Calculated properties

- C1 N3 Nb2 Ti2 (P4/mmm), (110) slab, 8.6 Å thick layer: SOGGA density of states within about 0.2 eV of the Fermi level 0.457 states/eV per atom
- Cu1 Ni2 Zr1 (I4/mmm): EAM (force field) elastic constant C44 71.76 GPa, Poisson's ratio (Hill average) 0.364, longitudinal speed of sound in a polycrystal 4.495 km/s, transverse speed of sound in a polycrystal 2.078 km/s, elastic Debye temperature 295.3 K
- Mo1 O3 (Pnna), neutral Mo vacancy, supercell of 32 atoms: PBEsol computed widest gap near the Fermi level 1.504 eV, computed gap between filled and empty levels 0.499 eV; vs experiment: undoped Mo1 O3 (Pnma): band gap = 2.8 eV (powder, diffuse reflectance)
- In1 Ir4 Sc5 (P4/mmm), (110) slab, 4.4 Å thick layer: vdW-DF2 work function 3.94 eV
- tetragonal AgGaS2, Ru dopant on a Ga site, sublattice concentration 1/10: B3LYP computed widest gap near the Fermi level 1.326 eV, computed gap between filled and empty levels 1.326 eV, net spin moment of the cell 1 μB, largest spin moment on one atom 0.638 μB; vs experiment: undoped AgGaS2 (I-42d): band gap = 2.67 eV (powder, UV-visible diffuse reflectance)
- Fe5Sn7 (I4mm), In substituting for Sn (site 1 of 3), 1 in 21: PBEsol density of states within about 0.4 eV of the Fermi level 0.748 states/eV per atom, spin polarisation near the Fermi level -41.51 %, net spin moment of the cell 20.92 μB, largest spin moment on one atom 1.909 μB
- perovskite YCrO3, (001) slab, 5.2 Å thick layer: PBEsol (remark: not the ground state) ionization energy 3.98 eV
- Ag4 As3 Sb1 Se8 (R-3m): LDA (remark: doubtful: it includes the strain energy of another functional's geometry) energy of mixing from SbAgSe2 and AsAgSe2 in the R-3m structure 8.375 meV/atom
- Mn4 Mo1 Ti1 (F-43m), Nb dopant on a Ti site, sublattice concentration 1/4: PBEsol substitution energy 0.35 eV
- MgZnScAs2 (P3m1): SG4 density of states within about 0.4 eV of the Fermi level 0.447 states/eV per atom
- Al3 As3 In1 Sb1 (P3m1), neutral antisite As on the In sublattice, 32-atom supercell, referenced to the pure elements: PET-OMat-S (machine-learned potential) defect formation energy 1.34 eV
- Gd2 O7 Si2 (P21/c): HSE06 computed band gap 6.45 eV